CaYVO$_{4}$ (Cmcm, orthorhombic)
functional: PBE+U
ΔH$_{f}$: -3.17 eV per atom

Cd$_{4}$SiS$_{6}$ (Cc, monoclinic)
functional: HSE06+D3(BJ)
theoretical E$_{g}$ (direct): 2.686 eV
expt.: band gap 2.75 eV (monoclinic)

ordered ZnS$_{0.5}$Te$_{0.5}$ (P3m1, trigonal)
functional: PET-MAD-S 1.6 (machine-learned potential)
C$_{44}$: 24.71 GPa
Poisson's ratio ν$_{H}$ in the Hill approximation: 0.290
longitudinal sound velocity v$_{l}$ (polycrystalline): 4.350 km s⁻¹
isotropic aggregate V$_{S}$: 2.365 km s⁻¹
Debye characteristic temperature from elastic data: 272.6 K

Zn8S2Se3Te3 (Pm)
functional: GGA-PBE
lattice parameter a: 7.137 Å
b-axis lattice constant: 4.124 Å
lattice parameter c: 13.52 Å
mass per unit volume: 5.038 g/cm^3
⟨d$_{NN}$⟩: 2.467 Å
lattice parameter β (conventional cell): 90.03 °

HoCoGa3 (Pm-3m)
functional: GGA-PBE
lattice parameter a: 6.306 Å

SnGe$_{2}$Se$_{3}$ (Cm, monoclinic)
functional: GGA-PBE
mean first-shell distance ⟨R⟩ for the Se site: 2.914 Å

AuIn (P4/mmm, tetragonal), +3% [001] uniaxial strain, lateral dimensions fixed
functional: GGA-PBE
lowest optical phonon frequency at Γ (imaginary shown as negative): 45.26 1/cm

MnFe2 (P-3m1)
functional: GGA-PBEsol
lattice parameter a: 3.926 Å
lattice parameter c: 4.807 Å
mass per unit volume: 8.626 g/cm^3
⟨d$_{NN}$⟩: 2.392 Å
d$_{min}$(Mn–first shell): 2.389 Å
maximum distance from Mn to its first-shell neighbors: 2.418 Å

Hf$_{3}$Zr$_{2}$CN$_{4}$ (R3m, rhombohedral)
functional: GGA-PBEsol
ΔH$_{f}$: -1.81 eV per atom

RuFe$_{4}$ (Fmmm, orthorhombic)
functional: GGA-PBEsol
D(E) averaged from about 0.2 eV below to about 0.2 eV above E$_{F}$: 0.976 states/eV per atom
electron spin polarization in an energy window around E$_{F}$: 14.23 %
maximum local spin moment: 2.360 μB

Zr$_{3}$Ag (Pm$\bar{3}$m, cubic)
functional: revPBE
theoretical band gap: 0.00 eV

alpha-argentic fluoride (Pbca, orthorhombic), under biaxial strain of +1% in the (001) plane
functional: rev-vdW-DF2
volume: 14.2 Å³/atom
expt.: unstrained AgF2 (Pbca): volume 13.59 Å³/atom (diffraction)